formula  space group  functional  result  experiment
ilmenite-type sodium niobate  R-3  DFT (PBEsol)  calculated energy gap 4.12 eV  NaNbO3 (Pbcm): band gap = 3.78 eV (295 K, spectroscopic ellipsometry)
SbSeCl  R3m  DD-PBE0  calculated direct gap Eg,dir 1.423 eV  -